Formula, Space group, System, experiment, Functional, Calculated widest band gap in the vicinity of the Fermi level [eV], Calculated gap between the highest occupied and lowest unoccupied levels [eV]
In5P3As2, Cm, -, "In5P3As2 (alloy, F-43m): band gap = 0.93 eV (film, 4 K, photoluminescence)", HSE06, 0.969, 0.969
magnesium cadmium zinc sulfide (MgCd2ZnS4), "Pm, No. 6", "neutral cadmium on the zinc site, supercell of 32 atoms", -, HSE06@PBE, 2.673, 2.673
Al5InGa2P6As2, "P1, No. 1", "neutral copper interstitial, supercell of 32 atoms", -, rev-vdW-DF2, 0.623, 0.000
Ge3Si3N8, "P-6, No. 174", -, -, PBE0, 5.612, 5.612
ZrV2O6H2, -, freestanding sheet, -, HSE06, 4.308, 4.308
GaBAsSb, "R3m, No. 160", "neutral gallium interstitial, supercell of 28 atoms", -, PBEsol, 0.607, 0.000
Ge4SSe3, "Pm, No. 6", -, "GeS0.25Se0.75 (alloy, Pnma): band gap = 1.27 eV (nanostructure, diffuse reflectance)", HSEsol, 1.496, 1.496
HgCd3S3Se, P3m1, "neutral Cd interstitial, 32-atom cell", -, r2SCAN, 0.293, 0.293